{"compound": "KErO2", "space_group": "R-3m", "observed": "volume 15.78 Å³/atom (diffraction)", "method": "DFT (PBEsol)", "remark": "doubtful: the cells may be in different spin or electronic states, so their differences needn't come from the stated change", "volume [Å³ per atom]": 15.5}
{"compound": "cubic ordered Hf0.25Zr0.75CoPtIn", "space_group": "P-43m", "method": "PBEsol+DMFT", "largest lasting moment of a d shell in the paramagnet [μB]": 1.496, "largest instantaneous moment of a d shell [μB]": 1.775}
{"compound": "tetragonal HfRhNiZn", "space_group": "I-4m2", "method": "DFT (PBEsol)", "formation energy [eV per atom]": -0.60}
{"compound": "monoclinic CsK2Cr3Te6", "space_group": "C2/m", "system": "antiferromagnetic order between adjacent (100) planes", "method": "DFT (PBEsol)", "largest spin moment on one atom [μB]": 2.779, "energy relative to the ferromagnetic start [meV per Cr atom]": 84.31}
{"compound": "trigonal Cu4Ag3Sn3", "space_group": "P3m1", "system": "lattice fixed to that of Cu4In3Sn3", "method": "DFT (PBEsol)", "reflectance at 589 nm [%]": 79.72, "refractive index at 589 nm": 1.248, "extinction coefficient at 589 nm": 4.422, "refractive index at 193 nm": 0.719, "extinction coefficient at 193 nm": 1.612}
{"compound": "Cd4ScAlO7", "space_group": "P63/mmc", "method": "DFT-LDA", "remark": "doubtful: the gap is so narrow that the bands may be inverted", "hole mass (harmonic mean over directions) [m_e]": 4.395}
{"compound": "hexagonal KBe3MnF9", "space_group": "P-6c2", "method": "PBE+U", "volume [Å³ per atom]": 14.1}
{"compound": "tetragonal EuPdRuGe2", "space_group": "I-4m2", "method": "DFT (PBEsol)", "volume [Å³ per atom]": 18.0}
{"compound": "Pb2NbTaO6", "space_group": "P4/mmm", "system": "at 8 GPa", "method": "rVV10", "density of states within about 0.2 eV of the Fermi level [states/eV per atom]": 0.416}
{"compound": "rhombohedral AgNCO", "space_group": "R3m", "method": "G0W0+BSE", "binding energy of the lowest direct exciton [eV]": 0.853, "energy of the lowest bright exciton [eV]": 3.257, "refractive index at 589 nm with excitons": 1.769}
{"compound": "monoclinic C7H4Cl2O", "space_group": "P2_1", "system": "+3% (001) biaxial strain, out-of-plane dimension fixed", "method": "r²SCAN+D3(BJ)", "electron effective mass [electron masses]": 3.37}
{"compound": "Mo2S2SeTe", "system": "sheet", "method": "r²SCAN+rVV10", "remark": "doubtful", "ionization energy [eV]": 5.91}
{"compound": "rhombohedral Y8FeSb3Te4", "space_group": "R-3m", "method": "GAM", "density of states within about 0.4 eV of the Fermi level [states/eV per atom]": 0.552}
{"compound": "LiYbTe2", "space_group": "R-3m", "method": "r2SCAN meta-GGA", "volume [Å³ per atom]": 27.9}
{"compound": "tetragonal Mn3Fe3PtCo", "space_group": "P4mm", "method": "DFT (PBEsol)", "remark": "doubtful", "magnetic moment [μB per atom]": 0.71}
{"compound": "Hf2Sn3Te10", "space_group": "C2/m", "method": "r²SCAN+D3(BJ)", "volume [Å³ per atom]": 32.3}
{"compound": "orthorhombic Pb3O4", "space_group": "Pbam", "system": "under 3 GPa", "method": "DFT (PBEsol)", "hole mass (harmonic mean over directions) [m_e]": 0.331}
{"compound": "trigonal LaBiCu2O4", "space_group": "P-3m1", "method": "GAM", "lowest optical phonon at the zone centre (negative if imaginary) [cm⁻¹]": -30.87}
{"compound": "trigonal Sr3Mg2Ag2Sb4", "space_group": "P-3m1", "method": "r2SCAN meta-GGA", "electron effective mass [electron masses]": 0.30}
{"compound": "tetragonal Co4Pd5", "space_group": "I4/mmm", "method": "DFT (PBEsol)", "density of states within about 0.2 eV of the Fermi level [states/eV per atom]": 0.871, "spin polarisation near the Fermi level [%]": -53.43, "largest spin moment on one atom [μB]": 1.877}
{"compound": "rhombohedral HfTi3WC5", "space_group": "R3m", "method": "MS2", "calculated band gap [eV]": 0.00}
{"compound": "K5AuAs2", "space_group": "R-3m", "method": "rev-vdW-DF2", "remark": "doubtful: it includes the strain energy of another functional's geometry", "formation energy [eV per atom]": -0.48}
{"compound": "Ba4Ta2O9", "space_group": "P63/m", "system": "at 12 GPa", "method": "r2SCAN meta-GGA", "hole mass (harmonic mean over directions) [m_e]": 2.082}
{"compound": "tetragonal LiCd2InTe4", "space_group": "I-42m", "method": "r2SCAN meta-GGA", "formation energy [eV per atom]": -0.67}
{"compound": "SrRuFeP2", "space_group": "I-4m2", "method": "WC", "formation energy [eV per atom]": -0.89}
{"compound": "trigonal IrTeBr", "space_group": "P3m1", "method": "HSE06 hybrid DFT", "remark": "doubtful: it includes the strain energy of another functional's geometry", "formation energy [eV per atom]": -0.45}
{"compound": "orthorhombic KSiO2H", "space_group": "Cmcm", "system": "lattice fixed to that of KCO2H", "method": "HSE06 hybrid DFT", "calculated band gap [eV]": 3.55}
{"compound": "tetragonal Nb2Pd3Ag", "space_group": "P4mm", "method": "DFT-LDA", "volume [Å³ per atom]": 15.5}
{"compound": "tetragonal Sn2NbPbO6", "space_group": "P4mm", "method": "r2SCAN meta-GGA", "formation energy [eV per atom]": -1.85}
{"compound": "Ca2Au5Al2", "space_group": "P4/mmm", "system": "+1% biaxial strain in the (100) plane, other dimensions held", "method": "BLYP", "energy relative to the unstrained cell [meV/atom]": 1.661, "mean in-plane stress, positive in tension [GPa]": 1.215}
{"compound": "rhombohedral Cs3K2AuSb2", "space_group": "R-3m", "method": "r2SCAN meta-GGA", "hole mass (harmonic mean over directions) [m_e]": 0.972}
{"compound": "cubic WCoCu4", "space_group": "F-43m", "method": "PBEsol+SOC", "calculated band gap [eV]": 0.00}